First-principles data

At the r2SCAN level, C15b ZrNi$_{5}$ shows a formation energy per atom of -0.3 eV per atom. Measurements on it find a formation enthalpy of -210 kJ/mol.

According to PBE, Sc$_{2}$RuB$_{6}$ (P6/mmm, hexagonal) has a shear modulus of 185 GPa and a Young modulus of 434 GPa.

According to HSEsol, KNaAl$_{2}$S$_{4}$ (C2, monoclinic) has a volume of 25 Å^3/atom.

At the r2SCAN+rVV10 level, kesterite Cu2ZnSnSe4 (I-4) shows a net magnetization of 0.0 μ_B/atom.

According to r2SCAN, CaSi(BO3)2 (R-3) has a net magnetization of 0.0 μ_B/atom.

According to r2SCAN, NaTaO$_{2}$ (P6$_{3}$/mmc, hexagonal) has a net magnetization of 0.0 μ_B/atom.

According to r2SCAN, TlMnCrTe$_{2}$ (I$\bar{4}$m2, tetragonal) has a net magnetization of 0.0 μ_B/atom.

At the r2SCAN+U level, LiCoTiBr6 (C2) shows a formation energy per atom of -1.3 eV per atom.

According to r2SCAN+rVV10, PbCN2 (R3) has a ρ of 7.10 g/cm^3, a formation energy ΔE$_{cp}$ relative to the most competing phases of 81 meV/atom and a cohesive energy per atom of 5.04 eV per atom. As measured, PbCN2 (Pnma) has a density of 6.8 g/cm³.

According to r2SCAN, B2 ReAl(211) has an E$_{surf}$ of 1.4 J/m2.

At the optB86b-vdW level, PbSnBr$_{4}$ (Pmn2$_{1}$, orthorhombic) shows a ρ of 5.92 g/cm^3 and a formation energy ΔE$_{cp}$ relative to the most competing phases of 4 meV/atom.

At the PBE level, KSbCl$_{6}$ (R$\bar{3}$, rhombohedral) shows a formation energy per atom of -1.1 eV per atom.

At the r2SCAN level, NaNi$_{3}$GaO$_{5}$ (P2$_{1}$/m, monoclinic) shows a formation energy per atom of -1.5 eV per atom.

At the r2SCAN+rVV10 level, CsBa2GdSe4 (Cmcm) shows a formation energy per atom of -2.1 eV per atom.

At the r2SCAN level, cotunnite-type barium iodide shows a calculated band gap E$_{g}$ of 3.9 eV.

At the r2SCAN level, Ba$_{11}$Ta$_{4}$V$_{4}$O$_{31}$ (R$\bar{3}$m, rhombohedral) shows a ρ of 6.22 g/cm^3, a formation energy ΔE$_{cp}$ relative to the most competing phases of 33 meV/atom and a cohesive energy per atom of 6.39 eV per atom.

According to r2SCANh, Lu$_{3}$Hf$_{4}$Nb$_{3}$O$_{20}$ (P$\bar{1}$, triclinic) has a volume of 12 Å^3/atom.

According to r2SCAN+rVV10, V$_{3}$F$_{8}$ (P2/m, monoclinic) has a maximum local magnetic moment of 1.80 μ_B, a saturation magnetic polarisation J$_{s}$ of 0.60 T, an absolute spin polarisation at the Fermi level of 100 % and a magnetic energy difference ΔE = E$_{other}$ − E$_{FM}$ (lowest-energy other order) of 5.2 meV per magnetic atom.

At the r2SCAN+rVV10 level, CaSn$_{2}$Se$_{3}$ (P$\bar{3}$m1, trigonal) shows a volume of 27 Å^3/atom.

At the r2SCAN level, MnFe$_{2}$C (Pnma, orthorhombic) shows a ρ of 7.53 g/cm^3, a formation energy ΔE$_{cp}$ relative to the most competing phases of 153 meV/atom, a cohesive energy per atom of 4.92 eV per atom and a N(E$_{F}$) of 0.46 per eV per atom.

According to r2SCAN, MnGa$_{2}$N$_{3}$ (Cmc2$_{1}$, orthorhombic) has a formation energy per atom of -0.5 eV per atom.

At the r2SCAN level, SrLa2Al2O7 (I4mm) shows a net magnetization of 0.0 μ_B/atom.

According to r2SCAN, Na$_{5}$AgAs$_{2}$ (R$\bar{3}$m, rhombohedral) has a volume of 24 Å^3/atom.

According to PBE, CoBe (Pm-3m) (no spin) has a ρ of 6.49 g/cm^3, a cohesive energy per atom of 4.67 eV per atom and a N(E$_{F}$) of 1.27 per eV per atom. As measured, CoBe (Pm-3m) has a density of 6.307 g/cm³ (X-ray density).